First-principles data

compound & symmetry & case & experimental value & functional & remark & volume [Å³ per atom] \\
\hline
InGa2Sn & Fm-3m & - & - & PET-OMAD-S (machine-learned potential) & - & 22.2 \\
Al3IrMg2 & R-3m & - & - & r²SCAN & - & 16.6 \\
Au4In2La5Y & I4mm & - & - & r2SCAN+SOC & - & 27.4 \\
orthorhombic bismuth metasilicate & Cmc21 & [100] axis strained uniaxially by -1% & - & r2SCAN+D3(BJ)-ATM+SOC & - & 13.8 \\
CrPb4 & Im-3m & - & - & LDA & not the ground state & 26.6 \\
ordered In0.25Ga0.25Al0.5P0.5Sb0.5 & P2 & - & - & HSE06 & - & 25.8 \\
GaIrLaN & P4/nmm & - & - & r2SCAN+SOC & - & 17.4 \\
iridium diselenide & P42/mnm & - & IrSe2 (Pnma): volume = 19.35 Å³/atom (diffraction) & r²SCAN & - & 20.7 \\
Cs3Po2S2Ta & Fmm2 & - & - & PBEsol & - & 43.5 \\
Cd3Mg2Se4Te2Zn & Cm & - & - & PET-OMAD-S (machine-learned potential) & - & 28.6 \\
AgZnAsO4 & I-4 & - & - & PBEsol & - & 14.5 \\
Co2MnPd & P4mm & P = 9 GPa & - & r²SCAN & - & 12.2 \\
HgS2Sn & R3m & - & - & PBE0 & - & 26.7 \\
BaMgGa2Al & I-4m2 & - & - & PET-MAD-S 1.6 (machine-learned potential) & - & 23.9 \\
copper gallium disulfide & R-3m & - & CuGaS2 (I-42d): volume = 18.75 Å³/atom (diffraction) & PBEsol & - & 19.0 \\
W2MoAl & Ama2 & - & - & r2SCAN+SOC & - & 15.3 \\
CaCu2Se4Si & I-42m & - & - & PBEsol & - & 22.6 \\
HgBiP & P3m1 & - & - & LDA & - & 23.7 \\
GeSi2 & P-3m1 & P = 1 GPa & - & MS1 & - & 20.6 \\
Be3Mg3S5Te & P3m1 & - & - & MACE-MPA-0 (machine-learned potential) & - & 20.2 \\
Ag2CaLa & Fm-3m & - & - & PBEsol & - & 25.3 \\
ordered TiPtGe0.5Si0.5 & R3m & [0001] axis strained uniaxially by -0.75% & - & PBEsol & - & 16.9 \\
Ge2LaNi2 & I4/mmm & - & - & PET-OMAD-S (machine-learned potential) & - & 16.9 \\
Al3BP4 & Amm2 & - & - & r²SCAN & - & 18.3 \\
O3PbZn & R32 & - & - & r2SCAN+rVV10 & - & 12.2 \\
AlLaPt2 & R-3m & - & - & vdW-DF2 & - & 22.9 \\
zinc-blende cobalt mononitride & - & [110] axis strained uniaxially by -4.5% & - & optB88-vdW & - & 9.5 \\
Au8FeMnSc2 & I4/mmm & - & - & PET-OMat-S (machine-learned potential) & - & 17.7 \\
AgCuSn & R-3m & - & - & PBEsol & - & 18.8 \\
tin(II) sulfide & P3m1 & (0001)-plane biaxial strain: +0.75% & unstrained SnS (Pnma): volume = 24.54 Å³/atom (diffraction) & LDA & doubtful: it relaxed to a cell whose proportions differ from the given one's by over 8% & 24.5 \\
TaVC & Cm & - & - & HSE06 & - & 12.2 \\
CaPPd2Si & I4mm & - & - & r2SCAN-L & - & 17.1 \\